Within r2SCAN+U, FeMnLiCl6 (C2) is found to have a magnetic moment per atom of 0.0 μ_B/atom.
TlCs2F5 (Cmcm) was studied in HSE06, where its theoretical energy band gap equals 5.1 eV.
FeMnLiO4 (Pmn2_1) was studied in r2SCAN+U, where its cell volume per atom equals 10 A^3/atom.
InKBr2 (Fm-3m) was studied in HSE06, where its theoretical E_g (direct) equals 4.03 eV.
Within r²SCAN, CdInIrS4 (Imma) is found to have a cell volume per atom of 21 A^3/atom.
Fe2MnP6 (Pnnm) was studied in PBE, where its cell volume per atom equals 13 A^3/atom.
Within DD-r2SCANH with spin-orbit coupling, RhOF (Pmn2_1) is found to have a theoretical energy band gap of 1.4 eV.
Within r²SCAN, RhRu2 (P6_3/mmc) is found to have a formation enthalpy of 0.0 eV/atom.
Within r2SCAN+rVV10, PbSb2O6-type calcium metaantimonate (P-31m) is found to have a magnetic moment per atom of 0.0 μ_B/atom.
Within r²SCAN, Cr2TeSeI (Pnma) is found to have a cell volume per atom of 30 A^3/atom.
Experimentally, Mn2BaO3 (Immm) has an ordered moment of 4.7 μB (for Mn, roughly, at 3 K, by neutron diffraction, on a powder). Within PBE, Mn2BaO3 (Immm) is found to have a maximum magnetic moment on an individual atom of 3.73 μ_B, a saturation magnetisation μ_0M_s of 0.00 T and an energy by which FM order is favored over the best competing order of -202 meV per magnetic atom.
Fe4Na3O8 (R-3m) was studied in r²SCAN, where its ρ equals 4.20 g/cm³, its energy relative to competing phases equals 56 meV/atom, its cohesive energy per atom equals 4.65 eV/atom and its density of states at the Fermi energy equals 0.02 per eV per atom.
Within r²SCAN, Zn2Mn6ScGe4 (P6/mmm) is found to have a cell volume per atom of 15 A^3/atom.
Within r²SCAN, AlMo2TiC2 MAX phase is found to have a ρ of 6.67 g/cm³, an energy relative to competing phases of 5 meV/atom, a cohesive energy per atom of 6.31 eV/atom and a density of states at the Fermi energy of 0.48 per eV per atom.
MoCaC2 (P6_3/mmc) was studied in r²SCAN, where its formation enthalpy equals -0.1 eV/atom.
Within r²SCAN, Pd2Na2O3 (P2_1/m) is found to have a ρ of 5.58 g/cm³, an energy relative to competing phases of 66 meV/atom and a cohesive energy per atom of 3.71 eV/atom.